Calculated properties

According to HSE06 hybrid DFT, 9R-silicon carbide (space group R3m, #160) has a strongest infrared line in HSE06 of 813 cm⁻¹, a strength of the strongest infrared line in HSE06 of 1696 km/mol per formula unit, a strength per volume of all the infrared lines in HSE06 of 127.61 km/mol per Å³, a share of the strongest infrared line in the strength of all, in HSE06 of 65 % and a highest vibration at Γ, without the longitudinal shift, in HSE06 of 907 cm⁻¹. In the lab, SiC (3C (zinc blende), F-43m) shows a highest zone-centre phonon of 797.5 cm⁻¹ (292 K, FTIR reflectance).
According to HSE06 hybrid DFT, monticellite (calcium magnesium orthosilicate) (space group Pnma, #62) has a strongest infrared line in HSE06 of 880 cm⁻¹, a strength of the strongest infrared line in HSE06 of 705 km/mol per formula unit, a strength per volume of all the infrared lines in HSE06 of 49.59 km/mol per Å³, a share of the strongest infrared line in the strength of all, in HSE06 of 17 % and a highest vibration at Γ, without the longitudinal shift, in HSE06 of 971 cm⁻¹.
At the HSE06 hybrid DFT level, tetragonal Mg3ZnO4 (space group I4/mmm, #139) shows a strongest infrared line in HSE06 of 371 cm⁻¹, a strength of the strongest infrared line in HSE06 of 2895 km/mol per formula unit, a strength per volume of all the infrared lines in HSE06 of 65.47 km/mol per Å³, a share of the strongest infrared line in the strength of all, in HSE06 of 59 % and a highest vibration at Γ, without the longitudinal shift, in HSE06 of 538 cm⁻¹.
At the HSE06 hybrid DFT level, Cs2MgSiS4 (space group C2) shows a strongest infrared line in HSE06 of 382 cm⁻¹, a strength of the strongest infrared line in HSE06 of 791 km/mol per formula unit, a strength per volume of all the infrared lines in HSE06 of 7.87 km/mol per Å³, a share of the strongest infrared line in the strength of all, in HSE06 of 39 % and a highest vibration at Γ, without the longitudinal shift, in HSE06 of 538 cm⁻¹.